First-principles data

Calculations on a 2D form of rhombohedral gallium sulfide (GaS) in #166 (thickness 1 layer) with PBEsol+D3 yield an electron affinity χ of 3.67 eV. Calculations on the beta-SiC (1 1 0) surface (slab thickness 7.7 Å, H-passivated) with PBE+D3(BJ) yield an electron affinity χ of 3.07 eV. Calculations on the (10-10) surface of wurtzite GaN in P63mc (5.5 Å film) with DFT (LDA) yield an electron affinity χ of 4.18 eV. Experimentally, it has an electron affinity of 4.06 eV ((10-10) face, scanning tunnelling spectroscopy in vacuum). With DFT-PBE, we obtain for the rhombohedral Cd$_2$SSe (11-20) surface in #160 (8.6 Å slab) an electron affinity χ of 4.36 eV.